Simulation summary

Substitutional W (W_Ni) in face-centered cubic nickel (substitution level 1/27) was studied in r2SCAN (remark: doubtful: it includes the strain energy of another functional's geometry), where its ΔE_sub equals 0.26 eV.
Within PBEsol, Mg3Ca4(10-10) (R-3) (8.6 Å slab) is found to have a specific surface energy of 0.64 J/m2.
Within SevenNet-0 (machine-learned potential), Mn2ZrB2 (I4/mmm) is found to have a bulk modulus B of 274 GPa.
Pb substituting for In (site 5 of 8) in In8N5P3 (Pm) (1 in 16) was studied in r2SCAN, where its a equals 6.566 Å, its unit-cell parameter b equals 3.789 Å, its unit-cell edge length c equals 12.38 Å, its average bond length at the dopant site (3 nearest neighbors) equals 2.367 Å and its change in average atomic volume equals 1.442 %.
Within PBEsol, the (100) surface of Zr2TiGeO8 (Cmmm) (9.9 Å film) is found to have a valence band maximum below the vacuum level of 7.58 eV.
NbK3O2S2 (Fmm2) was studied in HSE06, where its calculated energy band gap equals 4.22 eV.
Within HISS, Al5Se8(001) (F-43m) (5.2 Å slab) is found to have an electronic DOS in a window of about ±0.2 eV centered on the Fermi energy of 0.298 states/eV per atom.
Zn2Cs2STe2(010) (C2/m) (11.0 Å slab) was studied in HSE06, where its conduction band minimum below the vacuum level equals 2.12 eV.
Within r2SCAN, RbICl(100) (P-1) (13.7 Å slab) is found to have an average nearest-neighbor distance ⟨d_NN⟩ of 3.020 Å, a vertical distance between the film's topmost and bottommost nuclei of 11.55 Å and a shortest interatomic distance of 2.767 Å.
Within r2SCAN, a neutral Hf vacancy (3-fold site) in Hf4ZnN2 (P21/m) (28-atom cell) is found to have an electronic DOS in a window of about ±0.4 eV centered on the Fermi energy of 0.372 states/eV per atom.
Within PBEsol, a neutral Co-on-Ga antisite (Co_Ga) in GaCoRuTa (F-43m) (calculated in a cell of 32 atoms) (remark: doubtful) is found to have an electronic DOS in a window of about ±0.4 eV centered on the Fermi energy of 0.650 states/eV per atom, a spin polarization P close to the Fermi level of 34.97 %, a net spin magnetic moment per cell of 3.499 μ_B and a largest local magnetic moment (spin contribution) of 1.432 μ_B.
The (110) surface of BeH2 (I-42d) (8.3 Å film) was studied in r2SCAN+rVV10, where its conduction band minimum below the vacuum level equals 3.38 eV.
Within LDA, a neutral Re self-interstitial (Re_i) in RePbF6 (R-3) (32-atom simulation cell, with respect to the elemental phases) (remark: doubtful: it includes the strain energy of another functional's geometry) is found to have a defect formation enthalpy ΔH_f of 3.26 eV.
VYSe4 (I4_1/a) was studied in r2SCAN (remark: doubtful: the cell is unstable against strain in DFT), where its bulk modulus B equals 62 GPa.
Within optB88-vdW, LiNa4I5(100) (Immm) (4.4 Å slab) is found to have a valence band maximum below the vacuum level of 5.76 eV.
Within r2SCAN+SOC, AuZr8 (I4/mmm) is found to have a calculated energy band gap of 0.00 eV.
Zr5Ga3 (P63/mcm) was studied in r2SCAN+SOC, where its electronic DOS in a window of about ±0.4 eV centered on the Fermi energy equals 0.868 states/eV per atom.
A Zn atom occupying a Ga lattice site (Zn_Ga) (4-fold site) in Ga2PdY2 (C2/m) (12.5% Zn-doped) was studied in HSE06, where its electronic DOS in a window of about ±0.4 eV centered on the Fermi energy equals 0.540 states/eV per atom.
The (11-20) surface of In3AlN3P (P3m1) (5.3 Å film) was studied in HSE12, where its calculated energy band gap equals 1.66 eV.
Within r2SCAN+SOC, CuZrSi(001) (Pnma) (7.2 Å slab) is found to have a calculated energy band gap of 0.00 eV.
AuAg7 (Fm-3m) was studied in r2SCAN, where its a equals 8.212 Å.
Within LDA, a neutral Zr-on-Sn antisite (site 2 of 2) in Hf2ZrSn2S10 (Cm) (30-atom cell, from the pure elements) (remark: doubtful: it includes the strain energy of another functional's geometry) is found to have a defect formation enthalpy ΔH_f of -3.66 eV.
Within PET-OMAD-S (machine-learned potential), a neutral La-on-Zn antisite (site 1 of 2) in La4Zn3Bi8 (Fmm2) (30-atom cell, from the pure elements) is found to have a defect formation enthalpy ΔH_f of 0.05 eV.
Within r2SCAN, In3Sr2 (Fdd2) is found to have an a of 11.42 Å, a unit-cell parameter b of 16.74 Å, a unit-cell edge length c of 6.701 Å, a ρ of 5.391 g/cm³, an average nearest-neighbor distance ⟨d_NN⟩ of 3.157 Å and a shortest interatomic distance of 2.989 Å.
A neutral Ta-on-Nb antisite (Ta_Nb) (next to 3 Nb and 5 Ta) in Nb8Ta3 (C2/m) (33-site supercell, μ_Ta at the Ta-rich limit) was studied in PET-MAD-S 1.6 (machine-learned potential), where its defect formation enthalpy ΔH_f equals 0.00 eV.
In the lab, HgS (F-43m) shows an optical gap of 0.54 eV (film, absorption edge from transmission and reflection). A Pb atom occupying a Hg lattice site (Pb_Hg) in beta-mercury(II) sulfide (F-43m) (3.7% Pb-doped) was studied in M06-2X (remark: doubtful), where its calculated largest spacing between adjacent energy levels near the Fermi level equals 2.447 eV, its calculated E_LUMO − E_HOMO equals 2.447 eV and its net spin magnetic moment per cell equals 0.017 μ_B.
A Sc atom occupying a Co lattice site (Sc_Co) in L10 PtCo (P4/mmm) (substitution level 1/16) was studied in HISS, where its largest local magnetic moment (spin contribution) equals 2.500 μ_B.
Within r2SCAN+rVV10, a neutral vacant Ga site (Va_Ga) in Al2GaInN4 (I-42m) (32-atom simulation cell, with respect to the elemental phases) (remark: doubtful: it includes the strain energy of another functional's geometry) is found to have a defect formation enthalpy ΔH_f of 7.35 eV.
Within r2SCAN, SnInSr2 (Fm-3m) is found to have a formation enthalpy of -0.60 eV/atom.
Within r2SCAN+SOC, Pb6Pd2SrBa (Amm2) (remark: doubtful: it includes the strain energy of another functional's geometry) is found to have a formation enthalpy of -0.52 eV/atom.
ZnAu3Y4 (P4/mmm) was studied in PBEsol, where its bulk modulus B equals 87 GPa.
A neutral Nb-on-Cr antisite in Nb3Cr (Fm-3m) (32-atom cell, Nb-rich) was studied in r2SCAN, where its defect formation enthalpy ΔH_f equals 0.17 eV.